Simulation summary

SevenNet-0 (machine-learned potential) gives TiTaCo2Ge2 (P4mm) (remark: doubtful: it relaxed to a cell whose proportions differ from the given one's by over 8%) a ΔE_f of -0.5 eV/atom. HSE06+BSE gives RbScZnBrCl5 (P1) a binding energy of the first direct exciton of 1.444 eV, a first bright exciton energy E_X of 3.510 eV and a n(589 nm) with excitonic effects of 1.906. PET-OMat-S (machine-learned potential) predicts that Sr4GeS5 (I4) (under an applied pressure of 1 GPa) has a min. optical phonon freq. at Γ (imag. as negative) of 30.76 cm⁻¹. r²SCANh gives CaGe3S4 (Pm) a calculated minimum direct band gap of 1.115 eV. HSE06 predicts that α-GeTe (R3m) ([0001]–[1-100] shear strain: +0.75%) (remark: doubtful: the differences between the cells may be largely numerical noise or rounding; without LO-TO splitting) has a top zone-centre optical mode of 156 cm⁻¹. In experiments on unstrained GeTe (rhombohedral, R3m), the highest zone-centre phonon is 122 cm⁻¹ (A1 mode, Raman). PET-MAD-S 1.6 (machine-learned potential) gives cubic NbC (+0.75% strain applied along the [111] axis) an elastic strain energy of 0.296 meV/atom and a uniaxial normal stress (compression negative) of 1.226 GPa. r²SCAN+rVV10 gives PbCdSn2Se4 (C2/m) (+1.5% biaxial strain in the (010) plane) a calculated minimum direct band gap of 0.776 eV. PBEsol predicts that Rb2O (P-3m1) has a cell volume per atom of 33 Å³/atom. In the lab, Rb2O (Fm-3m) shows a volume of 25.52 Å³/atom (diffraction). HSE06 predicts that TiNbMoGa (Cmm2) has a calculated bandgap energy of 0.0 eV. SevenNet-0 (machine-learned potential) gives CaBi2S2O2 (Cm) an isotropic shear modulus μ (Hill approximation) of 7.61 GPa, a Hill-averaged Young's modulus of 19.32 GPa, a largest normal-mode wavenumber at the simulation cell's Brillouin-zone center of 428.0 cm⁻¹, a ν_H of 0.270, a longitudinal acoustic velocity (polycrystalline average) of 2.161 km s⁻¹ and an aggregate shear-wave velocity V_S of 1.212 km s⁻¹. r2SCAN gives SrCaAgSb (F-43m) (remark: without LO-TO splitting) a top zone-centre optical mode of 148 cm⁻¹. r2SCAN predicts that BeZn4S5 (I-4m2) (+1.2% (001) biaxial strain) has an out-of-plane strain ε_⊥ for the (001) orientation of -1.336 %. MACE-MPA-0 (machine-learned potential) gives TiVCo2Sb2 (P-4m2) (remark: without LO-TO splitting) a top zone-centre optical mode of 260 cm⁻¹. HSE06 gives ZrNiGe (P-62m) (remark: doubtful: it includes the strain energy of another functional's geometry) a ΔE_f of -0.8 eV/atom. HSE06 predicts that Zn2HfO4 (Imma) has a density ρ of 7.481 g/cm³, an avg. NN distance r_NN of 2.032 Å, an a-axis length of 6.010 Å, a b of 6.286 Å, a cell length c of 8.771 Å and an average Hf-site bond length (6 nearest neighbors) of 2.086 Å. B1WC predicts that In3Ga5Se5S3 (P3m1) (-0.75% (0001) biaxial strain) has a calculated bandgap energy of 1.8 eV.